C2H8CdI2N4S2 (P21/c): theory against experiment

Band gap. Calculations give 3.67 eV with r²SCAN+rVV10, 5.63 eV with DD-RSH-CAM, 3.12 eV with DFT (PBEsol), 3.23 eV with SG4, 2.80 eV with rVV10, 3.15 eV with PBEsol+D3(BJ), 3.61 eV with r²SCAN+D3(BJ) and 4.35 eV with HSE06+D3. Measurements give 3.83 eV (optical gap, ultraviolet cut-off of the transmission spectrum).

Volume. Calculations give 15.46 Å³/atom with rVV10, 15.17 Å³/atom with SevenNet-l3i5+D3(BJ) (machine-learned potential), 16.02 Å³/atom with HSE06+D3 and 15.41 Å³/atom with r²SCAN+D3(BJ). Measurements give 15.94 Å³/atom (293 K, diffraction).